rock-salt PbTe / GFN1-xTB (tight binding) / average volume per atom: 30.1 Å3/atom [expt.: volume 33.60 Å³/atom (diffraction)]
PdTe2 (P-3m1) / DFT-PBEsol / room-temperature resistivity: 17.9 μΩ-cm [expt.: resistivity 23 μΩ cm (single crystal, 295 K, electrical transport)]
rock-salt ScSb (Fm-3m), at 1.5 GPa / BLYP / average volume per atom: 26.3 Å3/atom [expt.: ScSb (Fm-3m) at ambient pressure: volume 24.87 Å³/atom (diffraction)]
rock-salt PbSe (Fm-3m) / DFT-HSE06 / calculated direct band gap: 0.665 eV [expt.: smallest direct gap 0.29 eV (rocksalt, 300 K, direct)]
trigonal TiWN (P3m1, No. 156), lattice fixed to that of TiWC / DFT-PBEsol / density of states within about 0.2 eV of the Fermi energy: 0.435 states/eV per atom / mean magnitude of the group velocity on the Fermi surface: 5.282 10⁵ m/s / free-carrier plasma energy averaged over all directions: 5.420 eV / free-carrier plasma energy in the ab plane: 5.276 eV / Drude plasma energy ħω_p along the c axis: 5.697 eV / direction-averaged ρλ: 9.818 10⁻¹⁶ Ω m²
rock-salt TlCl (Fm3̄m, No. 225) / DFT-PBE (remark: without LO-TO splitting) / highest Γ-point phonon frequency: 61 1/cm [expt.: TlCl (Pm-3m): zone-centre TO phonon 63 cm⁻¹ (infrared reflectivity oscillator fit)]
purple plague (AuAl₂), under biaxial strain of +1% in the (001) plane / DFT (LDA) / density of states within about 0.2 eV of the Fermi energy: 0.301 states/eV per atom / mean magnitude of the group velocity on the Fermi surface: 10.80 10⁵ m/s / E(ε) − E(0): 1.425 meV per atom / mean in-plane stress σ_∥ (positive = tensile): 1.347 GPa
c-BAs / DFT-PBE / average volume per atom: 14.0 Å3/atom [expt.: volume 13.63 Å³/atom (diffraction)]
CrB-type NbB, uniaxial strain ε = +0.5% along [010] / DFT-PBEsol / wavenumber of the lowest-lying optical phonon at the Brillouin zone centre (negative if imaginary): 229.5 1/cm / electron-phonon coupling strength λ: 0.234 / electronic mean free path ℓ at 300 K: 16.66 nm
L12 YPt₃ / PBE+SOC (remark: doubtful) / mean magnitude of the group velocity on the Fermi surface: 3.832 10⁵ m/s
hexagonal CuAl (P6̄m2, No. 187) / DFT-PBE / average volume per atom: 13.8 Å3/atom [expt.: CuAl (C2/m): volume 14.03 Å³/atom (diffraction)]
cubic Mg₄NiAg₃Sb₄ (P4̄3m, No. 215) / DFT-PBEsol (remark: doubtful) / ΔH_mix relative to MgNiSb (F4̄3m) and MgAgSb (F4̄3m): -3.534 meV per atom
alpha-quartz SiO₂, under biaxial strain of +2.4% in the (0001) plane / DFT-PBEsol / strain component in the direction normal to (0001): -0.320 %
trigonal TaMoC₂ (P3̄m1, No. 164) / DFT (LDA) (remark: without LO-TO splitting) / highest Γ-point phonon frequency: 677 1/cm
cubic NiSi₂ (Fm3̄m, No. 225) / DFT-PBE / average volume per atom: 13.4 Å3/atom [expt.: volume 13.17 Å³/atom (diffraction)]
ZnTe / DFT (LDA) / average volume per atom: 27.0 Å3/atom [expt.: volume 28.22 Å³/atom (diffraction)]
B2 ScAg / DFT-r2SCAN / density of states within about 0.2 eV of the Fermi energy: 0.712 states/eV per atom / mean magnitude of the group velocity on the Fermi surface: 5.254 10⁵ m/s / free-carrier plasma energy averaged over all directions: 5.369 eV / direction-averaged ρλ: 9.927 10⁻¹⁶ Ω m²
trigonal Al₂PSb (P3m1, No. 156) / PET-OMAD-S (machine-learned potential) / ΔH_f: -0.27 eV atom⁻¹
antifluorite Rb2S (Fm-3m), +0.8% biaxial strain in the (001) plane / PBE+D3(BJ) (remark: doubtful) / directionally averaged hole effective mass (harmonic mean): 3.103 m0
hexagonal close-packed Zn, at 15 GPa / DFT-r2SCAN / ab-plane electron-phonon resistivity at 300 K: 3.490 μΩ-cm / phonon contribution to the c-axis resistivity at 300 K: 3.287 μΩ-cm / electron-phonon coupling strength λ: 0.254 / electronic mean free path ℓ at 300 K: 29.04 nm [expt.: Zn (P63/mmc) at ambient pressure: resistivity 6 μΩ cm (along c, heading says room temperature, text says near 0 C), electron–phonon coupling constant 0.38 (by McMillan's formula, from Tc and Debye temperature, mu* = 0.1); Zn (hexagonal, P63/mmc) at ambient pressure: resistivity 5.9 μΩ cm (single crystal, in the basal plane, 298 K)]
tetragonal NiCuAl₂ (P4/mmm, No. 123) / LDA+SOC / density of states within about 0.2 eV of the Fermi energy: 0.223 states/eV per atom / mean magnitude of the group velocity on the Fermi surface: 8.858 10⁵ m/s
tetragonal GaAl₃P₂As₂ (P4̄m2, No. 115) / GW (G0W0 from PBE) / calculated direct band gap: 2.070 eV
B2 RuGa (Pm-3m) / DFT-PBEsol / density of states within about 0.2 eV of the Fermi energy: 0.869 states/eV per atom / mean magnitude of the group velocity on the Fermi surface: 4.931 10⁵ m/s / Voigt–Reuss–Hill shear modulus: 103.0 GPa / aggregate Young's modulus Y (VRH): 268.6 GPa / C11: 331.3 GPa / C12: 176.3 GPa
hexagonal CaCu₅ (P6/mmm, No. 191), lattice fixed to that of YCu₅ / DFT (LDA) / density of states within about 0.2 eV of the Fermi energy: 0.440 states/eV per atom
PbHg2 (P6/mmm) / DFT-PBEsol / C13: 46.56 GPa / C33: 53.08 GPa / C44: 11.14 GPa / Poisson's ratio (Voigt–Reuss–Hill average): 0.444 / v_L (polycrystal): 2.152 km s⁻¹ / isotropic aggregate V_S: 0.684 km s⁻¹
rhombohedral KICl₂ (R3̄m, No. 166) / DFT-PBEsol / bulk modulus B_0: 11 GPa
cubic LiNi₃H₄ (Pm3̄m, No. 221) / DFT-PBE / bulk modulus B_0: 153 GPa
3C-SiC (F-43m), +1% biaxial strain in the (001) plane / HSEsol / calculated direct band gap: 5.657 eV [expt.: unstrained SiC (3C, F-43m): smallest direct gap 5.8 eV (X5v-X1c critical point transition, assigned with band calculation, reflectivity)]
α-Ta₂C (P3̄m1, No. 164) / DFT-PBE / average volume per atom: 13.9 Å3/atom [expt.: volume 13.77 Å³/atom (293 K, diffraction)]
AlAs, uniaxially strained by -3.6% along [110], zero transverse strain / DFT-r2SCAN / calculated direct band gap: 2.665 eV [expt.: unstrained AlAs (zinc blende, F-43m): smallest direct gap 3.03 eV (300 K)]
B2 MgAg (Pm-3m) / DFT-r2SCAN (remark: without LO-TO splitting) / highest Γ-point phonon frequency: 205 1/cm
tetragonal Al₂AsSb (P4̄m2, No. 115), uniaxial strain ε = -1.2% along [001] / PET-OMat-S (machine-learned potential) / lattice thermal conductivity (κ_xx + κ_yy + κ_zz)/3 at 300 K: 37.65 W/m·K / κ_L perpendicular to c at 300 K: 39.83 W/m·K / c-axis lattice thermal conductivity at 300 K: 33.31 W/m·K / direction-averaged lattice contribution to the thermal conductivity at 300 K with every element isotopically pure: 38.27 W/m·K